Calculated properties

[r2SCAN+rVV10] Pmmn Cu3Al(001) on Fm-3m YH2(111): work per unit area to separate the interface into two free surfaces = 1.93 J/m^2, minimum atom–atom distance between film and substrate = 1.73 Å, contact potential difference Φ(Cu3Al) − Φ(YH2) = 1.92 eV
[r2SCAN with HSE06 band edges] a-Al2O3 with a Mo3Mn metal gate (remark: a learned potential made the glass; doubtful): EF − Ev at the interface = 4.50 eV
[DFT (r2SCAN)] γ-Y2Si2O7: mean atomic volume = 12.9 Å³/atom; vs measured: Y2Si2O7 (C2/m): volume = 12.92 Å³/atom (280 K, diffraction)
[r2SCAN+rVV10 with HSE06 band edges] R-3m Ca2PI(10-11) on Fm-3m CaF2(111), fit 2: valence band offset ΔEv (positive if lower in CaF2) = 5.51 eV, conduction band offset ΔEc (positive if lower in CaF2) = -1.65 eV
[r2SCAN+rVV10 with HSE06 band edges] MgBe2N2(0001)/GaAs(111)A junction, coincidence cell 3: valence band offset ΔEv (positive if lower in GaAs) = -2.07 eV, conduction band offset ΔEc (positive if lower in GaAs) = 2.05 eV
[r2SCAN+rVV10] P4/mmm TlAlF4(001) on C2/c BiVO4(010): work per unit area to separate the interface into two free surfaces = 0.233 J/m^2, minimum atom–atom distance between film and substrate = 3.10 Å, interfacial dipole energy = -0.317 eV
[DFT (r2SCAN)] Co2CuGe2 [Pmma]: MCIA on InP(001) (mismatch ≤ 2%) = 227 Å², in-plane strain for the best simple epitaxial match to (001)-oriented InP = 9.0 %
[DFT (r2SCAN)] Si(111) with an Y3Si5 overlayer, with interfacial Mo: interfacial energy γ = 0.652 J/m^2
[DFT (r2SCAN)] Sc4Cu2In5 [P2/m]: work of adhesion at the interface with Al(001) calculated with the r2SCAN functional = 1.32 J/m^2, wetting ratio with the aluminum (001) surface calculated using the r²SCAN meta-GGA = 0.617
[DFT (r2SCAN)] Mg2ScO3 [Immm] (remark: the crystal is unstable): −ΔE for reaction with Mg(s) = 0.04 eV per Mg atom
[r2SCAN+rVV10 with HSE06 band edges] HfSi2(010) contact to tetragonal HfO2(101), coincidence cell 4 (remark: this method failed a lab check: a barrier's change between two metals on one substrate): Ec − EF at the interface = 1.60 eV, EF − Ev at the interface = 4.71 eV
[r2SCAN+rVV10] RbHgF3(100) with an ErSb(100) overlayer, coincidence cell 4 (remark: this method failed a lab check: work of separation): work per unit area to separate the interface into two free surfaces = 2.63 J/m^2